formula; space group; system; experimental value; functional; remark; volume per atom [A^3/atom]
monoclinic tungstic oxide; P21/c, monoclinic; [100] axis strained uniaxially by -2.4%; unstrained WO3 (P21/c): volume = 13.22 Å³/atom (diffraction); PBE; -; 14.2
CuSr2Cl4I2; I4/mmm, tetragonal; -; -; CHGNet 0.3.0 (machine-learned potential); doubtful: it relaxed to a cell whose proportions differ from the given one's by over 8%; 32.3
ordered In0.5Ga0.5As; Cm, monoclinic; -; -; PET-MAD-S 1.6 (machine-learned potential); -; 25.5
C14 Mg2Sr; -; -; volume = 31.40 Å³/atom (diffraction); r2SCAN; -; 31.3
NiCoMn; P3m1, trigonal; -; -; PBE; -; 11.3
BN (boron nitride); Fmm2, orthorhombic; [100] axis strained uniaxially by -2.4%; unstrained BN (F-43m): volume = 5.91 Å³/atom (diffraction); r2SCAN+rVV10; -; 8.7
CaHgIn10; P6/mmm; -; -; r2SCAN; -; 28.7
ZnCd2SeTe2; P3m1, trigonal; -; -; PBE; -; 31.5
Ta3SiC4; P-43m; -; -; CHGNet 0.3.0 (machine-learned potential); -; 13.3
AlScB2N4; Pm, monoclinic; -; -; PBEsol; -; 8.5
NiTi2; Fm-3m; -; NiTi2 (Fd-3m): volume = 15.11 Å³/atom (diffraction); PBEsol; -; 16.0
SnTi2O6; C2, monoclinic; (001) plane strained biaxially by +2%; -; rigid-ion Morse (force field); doubtful; 20.9
ordered Hf0.5Ti0.5N; C2, monoclinic; -; -; PBEsol; -; 10.4
Al2Cu3Ir3; R-3m, rhombohedral; -; -; PET-OMat-S (machine-learned potential); -; 13.9
CdMgSeTe; Pmm2, orthorhombic; -; -; LDA; -; 29.9
CdPbTe2; P3m1, trigonal; pressure: 2 GPa; -; LDA; -; 35.6
V2GeO; Cmmm, orthorhombic; pressure: 12 GPa; -; PBEsol; -; 11.3
ordered Hf0.5Ti0.5O2; P-3m1, trigonal; -; -; PBE+D3(BJ); -; 12.9
NiS (nickel monosulfide); Fm-3m, cubic; -; NiS (R3m): volume = 13.96 Å³/atom (diffraction); revTPSS; -; 12.9
ZnPdSrGe2; I-4m2, tetragonal; -; -; PET-OMat-S (machine-learned potential); -; 20.3
ordered Ga0.5Al0.5N; R-3m, rhombohedral; (0001) plane strained biaxially by +2%; -; revPBE+D3; -; 9.3
SiO2; P1; -; volume = 14.74 Å³/atom (diffraction); BKS (force field); -; 17.6
TiO2 (titania); P6222, hexagonal; (10-10) plane strained biaxially by -2%; unstrained TiO2 (P42/mnm): volume = 10.39 Å³/atom (300 K, diffraction); Buckingham (force field); -; 21.2
cubic SrTiO3; Pm-3m; -; volume = 11.85 Å³/atom (diffraction); PBEsol; -; 11.8